DFT results

[DFT (PBEsol)] BaMn2Bi2 (I4/mmm, No. 139), +3.6% isotropic strain within the (100) plane: volume = 28.6 Å³/atom
[DFT (PBE)] Ta2NbCo9 (P-3m1, No. 164), -1% isotropic strain within the (10-10) plane: volume = 11.8 Å³/atom
[PET-MAD-S 1.6 (machine-learned potential)] SiZr5N6 (C2/m): volume = 11.5 Å³/atom
[DFT (PBE)] Li2TaNbO6 (R-3), +0.75% uniaxial strain along [1-100]: volume = 10.9 Å³/atom
[r2SCAN meta-GGA] hexagonal LuSi2, +1% isotropic strain within the (0001) plane: volume = 18.3 Å³/atom [measured: unstrained LuSi2 (P6/mmm): volume = 16.44 Å³/atom (diffraction)]
[DFT (PBEsol)] w-BN (P63mc, No. 186), uniaxial strain ε = -3% along [11-20]: volume = 5.7 Å³/atom [measured: unstrained BN (F-43m): volume = 5.91 Å³/atom (diffraction)]
[SevenNet-l3i5 (machine-learned potential)] ZrN (P63/mmc, No. 194): volume = 12.3 Å³/atom [measured: ZrN (Fm-3m): volume = 11.99 Å³/atom (diffraction)]
[r2SCAN meta-GGA] Mg5Cu2O7 (C2/m) (remark: doubtful): volume = 9.3 Å³/atom
[DFT-LDA] CrO3 (Ama2, No. 40), +1.6% isotropic strain within the (010) plane: volume = 12.8 Å³/atom [measured: unstrained CrO3 (Ama2): volume = 14.71 Å³/atom (diffraction)]
[r2SCAN+rVV10] ordered Hf0.75Zr0.25O2 (P-4m2, No. 115): volume = 10.9 Å³/atom
[r2SCAN meta-GGA] rock-salt GeSe (Fm-3m, No. 225): volume = 22.2 Å³/atom [measured: GeSe (Pnma): volume = 22.91 Å³/atom (diffraction)]
[PBE+U] MgMnPtO4 (Imma, No. 74): volume = 11.9 Å³/atom